Simulation summary

Formula  Symmetry  Case  Functional  Remark  Result  expt.
CaMg3  Fm-3m  -  DFT-r2SCAN  -  volume 25.9 Å³/atom  -
YScN2  R-3m  -  DFT-PBEsol  -  volume 12.7 Å³/atom  -
NaHg3  Pm-3m  -  AM05  doubtful  mean Fermi velocity 12.80 10⁵ m/s  -
YBaPI2  P-6m2  at 6 GPa  r²SCAN+rVV10  -  theoretical band gap 0.54 eV  -
HfO2  P42/nmc  -  DFT-PBE  doubtful: it includes the strain energy of another functional's geometry  energy of formation -3.57 eV/atom  HfO2 (monoclinic, P21/c): formation enthalpy = -1144.7 kJ/mol (298 K)
Al5InAs6  Cm  -  MACE-MPA-0 (machine-learned potential)  -  volume 24.2 Å³/atom  -
CaSn2ZnS4  P4mm  under an applied pressure of 2 GPa  DFT-HSE06  -  theoretical band gap 0.00 eV  -
Ga3As2N  -  sheet, same cell size and shape as Ga3P2N  DFT (LDA)  -  electron affinity 3.91 eV  -
Co2Cu3  R-3m  (0001) in-plane biaxial strain of +0.5%  DFT-PBE  -  volume 11.6 Å³/atom  -
ordered Hf0.5Ti0.5Br2.5Cl1.5  P1  (001) in-plane biaxial strain of -3%  PBE+D3(BJ)  doubtful  hole mass (harmonic mean over directions) 1.338 m_e  -
hexagonal CdS  -  -  Stillinger-Weber (force field)  -  volume 24.8 Å³/atom  volume = 25.12 Å³/atom (diffraction)
SnSiO4  C2/m  -2% biaxial strain in the (100) plane  DFT-PBEsol  -  energy relative to the unstrained cell 2.984 meV/atom; mean in-plane stress, positive in tension -1.274 GPa  -
SnPbZr2O6  Pmm2  -  DFT-PBEsol  -  theoretical smallest direct gap 1.852 eV  -
ordered CdTe0.25S0.75  P-43m  uniaxial strain ∥ [111]: +1.6%  PBE+D3(BJ)  -  theoretical smallest direct gap 0.695 eV  -
LaNiGa2  Cmmm  +2.25% biaxial strain in the (001) plane, other dimensions held  MACE-MPA-0 (machine-learned potential)  -  energy relative to the unstrained cell 11.92 meV/atom; mean in-plane stress, positive in tension 4.008 GPa  -
Pt4SSe4Te3  P3m1  -  PBE+D3(BJ)  -  theoretical band gap 0.00 eV  -
antiperovskite Ca3PbO  Pm-3m  -  DFT-PBE  doubtful: it includes the strain energy of another functional's geometry  energy of formation -1.52 eV/atom  -
ordered Mg0.5Zn0.5O  P3m1  under an applied pressure of 16 GPa  GW (G0W0@PBE)  -  theoretical smallest direct gap 4.106 eV  Mg0.5Zn0.5O (alloy, P63mc): band gap = 4.5 eV (film)
MgCdNF  P3m1  -  SevenNet-0 (machine-learned potential)  -  bulk modulus 67 GPa  -
CaF2-type CoSi2  -  (110) in-plane biaxial strain of -0.75%  revPBE  -  density of states within about 0.2 eV of the Fermi level 0.356 states/eV per atom; mean Fermi velocity 7.219 10⁵ m/s; energy relative to the unstrained cell 1.450 meV/atom; mean in-plane stress, positive in tension -2.330 GPa  -
Ta4CN3  Cmmm  -  DFT (LDA)  -  volume 10.5 Å³/atom  -
In6AlAs7  Cm  -  DFT-r2SCAN  -  lattice constant a 18.62 Å; lattice constant b 4.275 Å; lattice constant c 10.46 Å; density 5.333 g/cm³; mean distance to the nearest neighbour 2.589 Å; β of the conventional cell 112.0 °  -
VSSe  P3m1  -  PBE+D3(BJ)  -  net moment 0.26 μB/atom  -
MgCu2O3  Cmc21  -  DFT-PBE  -  density 4.611 g/cm³; mean distance to the nearest neighbour 1.968 Å; lattice constant a 3.287 Å; lattice constant b 16.61 Å; lattice constant c 5.260 Å; mean distance from the Cu site to its 4 nearest neighbours 1.979 Å  -